ScBiO4 (No. 65) by PBEsol => bulk modulus K 159 GPa
Pt3Mn4 (No. 146) by HSE12s (remark: not the ground state) => electronic density of states near the Fermi level (within about 0.2 eV) 0.334 states/eV per atom, near-EF spin polarization -22.23 %, maximum spin magnetic moment on a single atom 4.560 μB
NbAlCo (No. 194) by SevenNet-l3i5 (machine-learned potential) => atomic volume 14.6 Å³ per atom
HfSn2SSe5 (No. 156) by r2SCAN+rVV10 => a 3.779 Å, unit cell dimension c 18.59 Å, crystal density 6.088 g/cm³, mean NN distance 2.668 Å
LuBiO4 (No. 14) by MACE-MPA-0 (machine-learned potential) => atomic volume 13.6 Å³ per atom
FeCo4Pd (No. 191) by LDA => electronic density of states near the Fermi level (within about 0.2 eV) 0.858 states/eV per atom, near-EF spin polarization -60.15 %, maximum spin magnetic moment on a single atom 2.610 μB
SnSiN2 (No. 46) by B1WC => calculated E_gap 1.40 eV
LaLuNi4Ga2 (No. 187) by PBEsol => atomic volume 16.3 Å³ per atom
LaGaN2 (P3121), -3.6% uniaxial strain along [0001], other dimensions held by TASK => electron effective mass m* 1.22 m₀
TiAu2 (No. 139), shear strain of +1.2% between the [100] and [001] directions by PBEsol => magnetic moment per atom 0.10 μB/atom
Y4AuZn (No. 123), under biaxial strain of +2.4% in the (001) plane by r2SCAN => a 3.656 Å, unit cell dimension c 12.32 Å, crystal density 6.228 g/cm³, mean NN distance 3.095 Å, min. Zn–1NN distance 3.089 Å, longest Zn–neighbour distance in the first coordination sphere 3.089 Å
BiTaS4 (No. 52) by PBEsol => crystal density 6.295 g/cm³, mean NN distance 2.440 Å, a 7.072 Å, cell parameter along the b axis 14.23 Å, unit cell dimension c 5.433 Å, S-site bond distance averaged over the first neighbor shell 2.539 Å
diaboleite (H4Pb2CuO4Cl2) by SevenNet-l3i5 (machine-learned potential) => atomic volume 15.4 Å³ per atom; vs experiment: volume = 14.63 Å³/atom (diffraction)
Fe7InN2 (Fm-3m) by PBEsol => magnetic moment per atom 1.28 μB/atom
NaRuS3 (R-3) by MACE-MPA-0 (machine-learned potential) => formation energy from the elements -0.41 eV atom⁻¹
TaSe2 (tantalum diselenide) (No. 160), under an applied pressure of 6 GPa by r2SCAN+D3(BJ) => elastic stiffness constant C13 32.50 GPa, elastic stiffness constant C33 128.9 GPa, elastic stiffness constant C44 29.67 GPa, νH 0.268
Ag2SiTe3 (Cc) by HSE06 => Te-site bond distance averaged over the first neighbor shell 2.657 Å
β-beryllium oxide, under biaxial strain of +3% in the (100) plane by Tersoff (force field) => atomic volume 8.3 Å³ per atom; vs experiment: unstrained BeO (P42/mnm): volume = 6.97 Å³/atom (diffraction)
Fe4Pt3Pd (No. 12) by PET-OMat-S (machine-learned potential) (remark: without LO-TO splitting) => highest phonon wavenumber at q = 0 (without LO–TO splitting) 267 cm⁻¹
Ba2ZrNbO6 (No. 123) by SevenNet-l3i5 (machine-learned potential) => G_Hill 74.08 GPa, modulus of elasticity (Hill average) 191.4 GPa, elastic stiffness constant C11 248.8 GPa, elastic stiffness constant C12 124.4 GPa, elastic stiffness constant C13 87.26 GPa, elastic stiffness constant C33 282.4 GPa
Ta2MoO8 (Cmm2), +2.4% biaxial strain in the (100) plane by PBEsol => calculated E_gap 1.28 eV
ScAu4As2 (P42/mnm) by HSE06 (remark: doubtful: it includes the strain energy of another functional's geometry) => formation energy from the elements -0.18 eV atom⁻¹
RuPd3Ge2Si2 (No. 99) by BLYP => magnetic moment per atom 0.06 μB/atom
Sb4As2TeS3 (No. 8), under uniaxial strain of -1.6% in the [010] direction by HSE06+D3 => calculated E_gap 0.57 eV